Simulation summary

We ran SevenNet-l3i5 (machine-learned potential) on Ba2CuTe3 (P-6) and found that its volume is 48.3 Å³ per atom. When GaRu2Al (No. 225) is calculated with PET-OMat-S (machine-learned potential), the lowest optical phonon at the zone centre (negative if imaginary) is 144.1 cm⁻¹. We ran PBE on zirconia (No. 152) and found that its volume is 25.8 Å³ per atom. Experimentally, ZrO2 (P21/c) has a volume of 11.74 Å³/atom (diffraction). We ran PBE+D3(BJ) on In2GaAs3 (Imm2) (-1% biaxial strain in the (001) plane) and found that its calculated band gap is 0.00 eV. We ran SCAN on ZrRuSi (No. 189) ([1-100]–[11-20] shear strain: +4.5%) and found that its density of states within about 0.2 eV of the Fermi level is 0.407 states/eV per atom. We ran LDA on WTiS2Te2 (No. 187) and found that its density of states within about 0.2 eV of the Fermi level is 0.703 states/eV per atom and its largest spin moment on one atom is 0.000 μB. When Al2PAs (No. 31) is calculated with GFN1-xTB (tight binding), the volume is 21.4 Å³ per atom. We ran LDA on MnFe2Pd3 (No. 10) (in the MnFe2Ni3 lattice) and found that its magnetic moment is 1.41 μB per atom. When Sn2Al5 (No. 139) is calculated with PBE, the formation energy is 0.17 eV per atom. When CdZn4SSe4 (No. 44) ([001]–[100] shear strain: +3.6%) is calculated with Stillinger-Weber (force field), the energy relative to the unstrained cell is 3.342 meV/atom and the shear stress is 1.311 GPa. When Zn3Se2Te (No. 164) is calculated with r2SCAN, the density is 6.555 g/cm³, the mean distance to the nearest neighbour is 2.694 Å, the lattice constant a is 3.833 Å, the lattice constant c is 9.591 Å and the mean distance from the Zn site to its 6 nearest neighbours is 2.732 Å. When antimony selenide (No. 62) (under uniaxial strain of -0.75% in the [010] direction) is calculated with HSE06@PBE (remark: doubtful: the k-points may have missed a band edge, or a crossing of bands), the calculated band gap is 1.21 eV. Measurements on unstrained Sb2Se3 (orthorhombic, Pnma) find a band gap of 1.2 eV (0 K, approximate). We ran PBE+U on RbCd4VO7 (No. 186) and found that its lattice constant a is 6.618 Å and its lattice constant c is 10.59 Å. We ran PBEsol on IrV3O8 (No. 12) and found that its volume is 9.8 Å³ per atom. We ran PBEsol on InAlN2 (No. 156) ((0001) in-plane biaxial strain of -1%) (remark: without LO-TO splitting) and found that its highest zone-center phonon is 717 cm⁻¹. When Ruddlesden–Popper Li2La2Ti3O10 is calculated with AM05, the calculated smallest direct gap is 2.221 eV. When it is measured, the band gap is 3.64 eV (powder).